Simulation summary

crystal	space group	case	method	remark	result	experimental value
monoclinic Ti₃CN₂	C2/m	-	GFN1-xTB (tight binding)	-	polycrystalline shear modulus in the Voigt-Reuss-Hill approximation 116.7 GPa; Young's modulus (Voigt–Reuss–Hill average) 302.3 GPa; Voigt-Reuss-Hill Poisson ratio ν_VRH 0.295; longitudinal sound velocity vl (polycrystalline) 8.633 km s⁻¹; speed of sound (shear waves, polycrystal) 4.652 km s⁻¹; Debye temperature (elastic) 732.0 K	-
monoclinic Ta₃IrO₈	P2/m	-	PET-OMat-S (machine-learned potential)	-	polycrystalline shear modulus in the Voigt-Reuss-Hill approximation 77.07 GPa; Young's modulus (Voigt–Reuss–Hill average) 208.2 GPa; Voigt-Reuss-Hill Poisson ratio ν_VRH 0.351; longitudinal sound velocity vl (polycrystalline) 5.771 km s⁻¹; speed of sound (shear waves, polycrystal) 2.766 km s⁻¹; Debye temperature (elastic) 406.1 K	-
orthorhombic Zn₃O₂Te	Imm2	-	MACE-MPA-0 (machine-learned potential)	-	polycrystalline shear modulus in the Voigt-Reuss-Hill approximation 24.30 GPa; Young's modulus (Voigt–Reuss–Hill average) 66.21 GPa	-
cubic TaSTe	F4̄3m	-	CHGNet 0.3.0 (machine-learned potential)	doubtful: the cell is unstable against strain in DFT	polycrystalline shear modulus in the Voigt-Reuss-Hill approximation 4.54 GPa; Young's modulus (Voigt–Reuss–Hill average) 12.78 GPa; C11 28.16 GPa; C12 20.86 GPa; C44 5.25 GPa; Voigt-Reuss-Hill Poisson ratio ν_VRH 0.408	-
trigonal Al₃PAs₂	P3m1	on the lattice of Ga3PAs2	PET-OMAD-S (machine-learned potential)	-	polycrystalline shear modulus in the Voigt-Reuss-Hill approximation 37.25 GPa; Young's modulus (Voigt–Reuss–Hill average) 96.07 GPa; C11 134.6 GPa; C12 52.21 GPa; C13 42.30 GPa; C33 142.0 GPa	-
tetragonal NaLaSn₂O₆	P4/mmm	-	PBEsol	-	polycrystalline shear modulus in the Voigt-Reuss-Hill approximation 79.71 GPa; Young's modulus (Voigt–Reuss–Hill average) 205.0 GPa; C11 301.7 GPa; C12 74.72 GPa; C13 97.63 GPa	-
rock-salt VN	Fm3̄m	-	PET-OMat-S (machine-learned potential)	-	polycrystalline shear modulus in the Voigt-Reuss-Hill approximation 148.0 GPa; Young's modulus (Voigt–Reuss–Hill average) 378.1 GPa; C11 572.9 GPa; C12 138.0 GPa; C44 113.9 GPa; Voigt-Reuss-Hill Poisson ratio ν_VRH 0.277	shear modulus = 159 GPa (isotropic average), Young's modulus = 357 GPa (NaCl type); VN (Fm-3m): C11 = 533 GPa (film, line-focus acoustic microscopy), C44 = 133 GPa (film, line-focus acoustic microscopy), Poisson's ratio = 0.256 (film, VRH average of measured elastic constants); VN (cubic, Fm-3m): C12 = 142 GPa (epitaxial single-crystal film on MgO(001), 2.6 um thick, SAW velocity directional variation)
tetragonal Zn₂SSe	P4̄m2	-	AM05	-	polycrystalline shear modulus in the Voigt-Reuss-Hill approximation 31.71 GPa; Young's modulus (Voigt–Reuss–Hill average) 82.39 GPa; C11 118.1 GPa; C12 30.52 GPa; C13 55.51 GPa	-